First-principles data

Formula  Symmetry  Theory  Remark  Result  experiment
EuSnI₄  P2/m  HSE  -  calculated least direct gap 2.58 eV  -
HfTi2O6  C2/m  HSE  -  calculated least direct gap 4.90 eV  -
β-BeO  -  HSE  -  calculated least direct gap 9.13 eV  BeO (wurtzite, P63mc): band gap = 10.6 eV
Cd₂GeSiAs₄  I4̄  HSE  -  calculated least direct gap 1.01 eV  -
SrHo2PdO5  P4/mbm  HSE  4f levels left out  calculated least direct gap 4.17 eV; calculated band gap with spin-orbit coupling 3.99 eV  -
AgZn₂AlTe₄  I4̄2m  HSE  -  calculated least direct gap 1.98 eV; calculated band gap with spin-orbit coupling 1.73 eV; density 5.39 g/cm³; energy above competing phases 5 meV/atom  -
PbZrO₄  P2/c  HSEsol  -  calculated least direct gap 3.76 eV; density 7.90 g/cm³; energy above competing phases 41 meV/atom  -
Ca₄NiO₆  R3̄c  HSE  -  calculated least direct gap 3.04 eV  -